First-principles data

When La2AlSi (Amm2, no. 38) is calculated with r2SCAN+SOC, the volume is 27.6 Å³ per atom.
We ran r2SCAN+rVV10 on TiNbNi (Ima2, no. 46) and found that its volume is 14.9 Å³ per atom.
We ran SevenNet-l3i5 (machine-learned potential) on V4AlC2P (P-6m2, no. 187) and found that its volume is 11.5 Å³ per atom.
We ran DFT (PBEsol) on Ru3GeSi2 (P4/mmm, no. 123) and found that its volume is 12.7 Å³ per atom.
When fergusonite LaNbO4 (C2/c, no. 15) is calculated with DFT (PBEsol), the volume is 13.6 Å³ per atom. In the lab, it shows a volume of 13.85 Å³/atom (diffraction).
When Ca3CuN2O (P4/mmm, no. 123) is calculated with DFT (r2SCAN), the volume is 14.9 Å³ per atom.
When Sc3Zr3MnSb2 (P-62m, no. 189) is calculated with DFT (r2SCAN), the volume is 22.6 Å³ per atom.
When MnNb2Ge (Ama2, no. 40) is calculated with DFT-LDA, the volume is 14.7 Å³ per atom.
We ran PET-OMat-S (machine-learned potential) on Sc2Hf5ZrN8 (I4/mmm, no. 139) and found that its volume is 11.7 Å³ per atom.
We ran EAM (force field) on Ag3Cu (R-3m, no. 166) and found that its volume is 15.8 Å³ per atom.
When TiPtSe2Te2 (Cm, no. 8) is calculated with r2SCAN+rVV10, the volume is 24.4 Å³ per atom.
When LaHf2Ir2 (I4/mmm, no. 139) is calculated with DFT (r2SCAN), the volume is 22.4 Å³ per atom.
We ran DFT (r2SCAN) on Y6Ag4AlGa (C2/m, no. 12) and found that its volume is 23.7 Å³ per atom.
We ran MACE-MPA-0 (machine-learned potential) on Cs3NaTe4 (Immm) and found that its volume is 50.3 Å³ per atom.
We ran PET-OMAD-S (machine-learned potential) on Ti3B4 (Immm, no. 71) and found that its volume is 9.5 Å³ per atom.
We ran rev-vdW-DF2 on SrGe2I3Br3 (Cm, no. 8) and found that its volume is 35.4 Å³ per atom.
We ran DFT (r2SCAN) on PbS2 (Pa-3, no. 205) and found that its volume is 27.7 Å³ per atom.
We ran hybrid DFT (HSE06) on YScAsTe (Cm, no. 8) and found that its volume is 24.7 Å³ per atom.
When TiAl5 (Cmmm, no. 65) is calculated with DFT (PBEsol), the volume is 15.8 Å³ per atom.
We ran DFT (r2SCAN) on TaTi3Mo5 (Cm, no. 8) and found that its volume is 16.1 Å³ per atom.
We ran N12 on CaCuPd3Zn2 (Fmm2, no. 42) and found that its volume is 15.8 Å³ per atom.
When Co4PdNi3 (C2/m, no. 12) is calculated with PET-OMat-S (machine-learned potential), the volume is 11.5 Å³ per atom.
We ran DFT (r2SCAN) on CsAuTe2Se (C2/c, no. 15) and found that its volume is 37.9 Å³ per atom.
When Pd2Pt2SiGe (Imma, no. 74) is calculated with DFT (PBEsol), the volume is 15.2 Å³ per atom.